First-principles data

Compound; Space group; System; Theory; Remark; Highest zone-center phonon frequency [cm-1]; measured
MoP; P-6m2; -3% biaxial strain in the (11-20) plane; LDA; without LO-TO splitting; 448; unstrained MoP (P-6m2): highest zone-centre phonon 409 cm⁻¹ (single crystal, Raman at room temperature)
Rh₄Ta₃Hf; Cm; biaxial ε_∥ = -0.8%, (001) plane; PBEsol; without LO-TO splitting; 216; -
NbMoCN; R3m; -; PBEsol; without LO-TO splitting; 715; -
Pd₄Se; P-42₁c; +3.6% strain along the [001] axis, no transverse cell relaxation; r2SCAN; without LO-TO splitting; 206; -
MoW₃S₅Se₃; P3m1; -; r2SCAN+D3(BJ); without LO-TO splitting; 467; -
ZnMg₃Se₂Te₂; R3m; at the lattice parameters of Cd₃ZnSe₂Te₂; PBEsol; without LO-TO splitting; 297; -
CsHSe; P21/m; -; PBEsol; without LO-TO splitting; 2290; -
Sn₂HfGeO₈; Cmmm; -; r2SCAN; without LO-TO splitting; 804; -
α′-InAg₃; Pm-3m; uniaxial [111] strain of -1%; PBEsol; "doubtful: the k-mesh, or the interpolation on it, may be too coarse; without LO-TO splitting"; 159; -
Rb₂TeO₃; P321; +1.5% biaxial strain parallel to (0001), zero out-of-plane strain; PBEsol; without LO-TO splitting; 739; -
CuLaCa; Cmcm; at the lattice parameters of CaLaNi; SevenNet-l3i5 (machine-learned potential); without LO-TO splitting; 170; -
Nb₃B₄; Immm; biaxial ε_∥ = -1.6%, (100) plane; r2SCAN; without LO-TO splitting; 801; -